First-principles data

InGa2Al2P2As3 (Pm); PET-OMAD-S (machine-learned potential); E_f: -0.36 eV per atom
NiPdGe (Pmn2_1); PET-OMat-S (machine-learned potential); E_f: -0.36 eV per atom
LiCuSn2 (P-3m1); MACE-MPA-0 (machine-learned potential); E_f: -0.13 eV per atom
SnSi2CGe2 (Imm2); r²SCAN+rVV10 (remark: doubtful: it includes the strain energy of another functional's geometry); E_f: 0.17 eV per atom
CdHgTe2 (R3m); PET-OMat-S+D3(BJ) (machine-learned potential); E_f: -0.22 eV per atom
NiW2Fe2 (Cmmm); PBEsol; E_f: 0.07 eV per atom
GaAlSb2 (R3m); PET-OMAD-S (machine-learned potential); E_f: -0.12 eV per atom
PtPdGe2 (Pmn21); r²SCAN (remark: doubtful: it includes the strain energy of another functional's geometry); E_f: -0.46 eV per atom
CdBrI (P3m1), atomically thin sheet, 1 layer; PBE+D3(BJ); E_f: -0.89 eV per atom
Co3CrS4Br4, atomically thin sheet; r²SCAN (remark: doubtful: it includes the strain energy of another functional's geometry); E_f: -0.68 eV per atom
TaZrC2 (R-3m); SevenNet-0 (machine-learned potential); E_f: -0.81 eV per atom
PtAs2 (Pa-3); PBEsol; E_f: -0.55 eV per atom; vs measured: formation enthalpy -175.7 kJ/mol (powder, 298 K, torsion effusion decomposition pressures)